When BaO6SnSrTi (F-43m) is calculated with r²SCAN (remark: doubtful: the cell and its end members may not have kept one structure), the mixing energy relative to Ba2TiSnO6 and Sr2TiSnO6 in the Fm-3m structure is 5.776 meV per atom.

In the lab, Te (trigonal, P3121) shows a work function of 4.69 eV (ceramic, ultraviolet photoelectron spectroscopy). When a (001)-oriented surface of tellurium (Te) (Pm-3m) (12.8 Å thin film) is calculated with r²SCAN, the work function φ is 4.87 eV.

We ran PBE0+D3(BJ)-ATM on a neutral O vacancy in GeSiN2O (Cm) (under -1.5% of biaxial strain in the (001) plane (on the ordered crystal's own axes), 35-atom cell) and found that its calculated max. energy gap near E_F is 5.700 eV and its calculated gap between the highest occupied and lowest unoccupied levels is 5.700 eV.

When GeSc2Se2Te2 (Imm2) is calculated with SevenNet-0 (machine-learned potential), the formation energy from the elements is -1.00 eV per atom.

Experimentally, undoped KO3Cl (P21/m) has a band gap of 8.0 eV (reflection and photoemission yield spectra). We ran PBE on Rb substituting for K in high-pressure rhombohedral KO3Cl (1 in 7) and found that its calculated max. energy gap near E_F is 4.978 eV and its calculated gap between the highest occupied and lowest unoccupied levels is 4.978 eV.

When sulfur-site phosphorus (P(S)) in hafnium oxysulfide (HfOS) (P213) (site fraction 1/8) is calculated with MACE-MPA-0 (machine-learned potential), the ΔE_sub is 2.30 eV.

When alpha-alumina(0001) surface (10.8 Å thin film) is calculated with r²SCAN, the E_vac − E_VBM is 6.93 eV.

When AlBiO3(11-20) surface (R-3) (7.6 Å thin film) is calculated with r²SCAN, the E_surf is 0.86 J/m2.

When AlAsCa(11-20) surface (P3m1) (9.9 Å thin film) is calculated with r²SCAN, the electron affinity χ is 3.30 eV.

We ran r²SCAN on Se4SnTa (P2/m) and found that its N(E) within ~0.2 eV of E_F is 0.394 states/eV per atom.

When the (110) surface of KH (Fm-3m) (11.9 Å film) is calculated with PBEsol, the E_vac − E_VBM is 3.41 eV.

We ran r²SCAN on Zn2Sn2As3P (C2) and found that its average distance from As to its 4 nearest neighbors is 2.542 angstrom and its average distance from P to its 4 nearest neighbors is 2.459 angstrom.

When Heusler Ag2InLi(110) surface (9.4 Å thin film) is calculated with r²SCAN, the work function φ is 4.04 eV.

When the (110) surface of Ba2YTaO6 (Fm-3m) (12.0 Å film) is calculated with r²SCAN (remark: doubtful: it includes the strain energy of another functional's geometry), the E_surf is 1.45 J/m2.

When AgCr2CuS8Ti2 (Imm2) is calculated with r²SCAN, the calculated bandgap is 0.00 eV.

We ran MACE-MPA-0 (machine-learned potential) on a neutral V-on-Si antisite in VCoSi (F-43m) (24-atom cell, from the pure elements) and found that its E_f is 3.10 eV.

As measured, BiSbSe2Te (alloy, R-3m) has a band gap of 0.16 eV (300 K, onset of infrared transmittance). We ran vdW-DF-cx on BiSbSe2Te (C2/m) and found that its calculated bandgap is 0.28 eV.

When Ge3N4 (P31c) is calculated with PBEsol, the calculated max. energy gap near E_F is 2.188 eV and the calculated gap between the highest occupied and lowest unoccupied levels is 2.188 eV.

When the (11-20) surface of Hg2SeTe (P3m1) (4.5 Å film) is calculated with PBE+D3(BJ), the E_vac − E_VBM is 5.20 eV.

We ran r²SCAN on N substituting for O (site 5 of 5) in SiO2 (C2) (6.25% N) and found that its total spin magnetic moment of the cell is 1 μ_B.

We ran PBE on the (110) surface of gamma-TiAl (P4/mmm) (17.9 Å film) and found that its work function φ is 4.03 eV.

In experiments on TiSi2 (Fddd), a = 4.8, b = 8.27, c = 8.55 Å (quoted from Rosenkranz and Frommeyer, on the paper's own axes) and the density is 4.04 g/cm³ (C54). We ran PBE on C54 TiSi2 (Fddd) and found that its lattice constant a is 4.803 angstrom, its b-axis lattice constant is 8.270 angstrom, its unit-cell edge length c is 8.564 angstrom, its volumetric mass density is 4.062 g/cm^3, its average nearest-neighbor distance ⟨d_NN⟩ is 2.542 angstrom and its average distance from Ti to its 10 nearest neighbors is 2.682 angstrom.

When oxygen-site nitrogen (N(O)) in In2MnO4 (I41/amd) (site fraction 1/16) is calculated with r²SCAN+rVV10, the calculated max. energy gap near E_F is 0.333 eV and the calculated gap between the highest occupied and lowest unoccupied levels is 0.333 eV.

We ran PBEsol on Ge4SeSnTe4 (R3m) and found that its V/N is 26.3 Å³ per atom.